CSi$_{2}$ (No. 74), pressure: 3 GPa / DFT-PBEsol / calculated density: 3.174 g/cm3 / average nearest-neighbor distance: 1.809 Å / mean distance d$_{avg}$ of the 4 nearest atoms from the C site: 1.742 Å
Eu$_{2}$CrMnSb$_{4}$ (No. 44) / DFT-PBE / calculated density: 7.230 g/cm3 / average nearest-neighbor distance: 2.965 Å / a: 4.334 Å / lattice constant b: 4.359 Å / unit cell dimension c: 21.84 Å / average distance from the Sb site to its first coordination shell: 3.059 Å
HfNbO₄ (P2₁2₁2) / DFT-r2SCAN / calculated density: 7.739 g/cm3 / average nearest-neighbor distance: 1.995 Å / a: 4.799 Å / lattice constant b: 5.252 Å / unit cell dimension c: 5.711 Å / mean distance d$_{avg}$ of the 6 nearest atoms from the Nb site: 2.059 Å
CoNbO2S2 (Pm), at 8 GPa / DFT-PBEsol / calculated density: 5.497 g/cm3 / average nearest-neighbor distance: 1.963 Å / mean distance d$_{avg}$ of the 6 nearest atoms from the Co site: 2.070 Å
beta-gallium nitride / DFT-PBEsol / calculated density: 6.104 g/cm3 / average nearest-neighbor distance: 1.948 Å / a: 4.500 Å / mean distance d$_{avg}$ of the 4 nearest atoms from the N site: 1.948 Å; vs expt.: density 6.095 g/cm³ (zincblende), a = 4.52 Å (3C, 298 K)
GdYO$_{3}$ (No. 156) / DFT-PBE / calculated density: 6.922 g/cm3 / average nearest-neighbor distance: 2.302 Å / a: 3.707 Å / unit cell dimension c: 5.931 Å / mean distance d$_{avg}$ of the 7 nearest atoms from the Gd site: 2.415 Å
NaKTaNbO6 (R3) / DFT-PBEsol / calculated density: 5.131 g/cm3 / average nearest-neighbor distance: 2.034 Å / a: 5.394 Å / unit cell dimension c: 16.64 Å / mean distance d$_{avg}$ of the 6 nearest atoms from the K site: 2.641 Å
TaC (P63/mmc), started as NiAs type / DFT-PBEsol / calculated density: 13.88 g/cm3 / average nearest-neighbor distance: 2.264 Å / a: 3.106 Å / unit cell dimension c: 5.526 Å / minimum distance from Ta to any other atom: 2.264 Å; vs expt.: TaC (fcc, Fm-3m): density 14.48 g/cm³
YGa$_{3}$N$_{4}$ (No. 47) / DFT-PBEsol / calculated density: 6.797 g/cm3 / average nearest-neighbor distance: 2.141 Å / a: 3.095 Å / lattice constant b: 4.548 Å / unit cell dimension c: 6.145 Å / mean distance d$_{avg}$ of the 6 nearest atoms from the Ga site: 2.188 Å
yttrium niobate (No. 65) / DFT-PBE / calculated density: 5.045 g/cm3 / average nearest-neighbor distance: 2.035 Å / a: 6.948 Å / lattice constant b: 7.180 Å / unit cell dimension c: 3.244 Å / mean distance d$_{avg}$ of the 6 nearest atoms from the Y site: 2.254 Å; vs expt.: YNbO4 (C2/c): density 5.52 g/cm³
B2 NiGa / DFT-PBE / calculated density: 8.582 g/cm3 / average nearest-neighbor distance: 2.527 Å / a: 2.918 Å / mean distance d$_{avg}$ of the 8 nearest atoms from the Ga site: 2.527 Å; vs expt.: a = 2.892 Å (diffraction)
Be5Pd (F-43m) / DFT-PBE / calculated density: 4.695 g/cm3 / average nearest-neighbor distance: 2.235 Å / a: 5.984 Å / mean distance d$_{avg}$ of the 16 nearest atoms from the Pd site: 2.509 Å; vs expt.: a = 5.98 Å (C15, ordered); Be5Pd (phase not stated): density 4.67 g/cm³ (X-ray density)
As4Ga3AlN8 (P3m1) / DFT-PBEsol / calculated density: 4.858 g/cm3 / average nearest-neighbor distance: 1.949 Å / a: 3.099 Å / unit cell dimension c: 26.63 Å / mean distance d$_{avg}$ of the 4 nearest atoms from the As site: 2.255 Å
ordered WSe$_{1.5}$Te$_{0.5}$ (No. 187), ordered, space group P3m1, 15% unlike pairs / PBE+D3(BJ) / calculated density: 9.695 g/cm3 / average nearest-neighbor distance: 2.571 Å / a: 3.333 Å / unit cell dimension c: 26.07 Å
Ga$_{3}$As$_{2}$Sb (No. 119) / DFT-r2SCAN / calculated density: 5.384 g/cm3 / average nearest-neighbor distance: 2.503 Å / a: 4.125 Å / unit cell dimension c: 17.43 Å / mean distance d$_{avg}$ of the 4 nearest atoms from the Ga site: 2.524 Å
Na2Ba6BiAsO12 (R-3) / DFT (LDA) / calculated density: 6.388 g/cm3 / average nearest-neighbor distance: 2.192 Å / a: 10.12 Å / unit cell dimension c: 11.83 Å / mean distance d$_{avg}$ of the 6 nearest atoms from the As site: 1.893 Å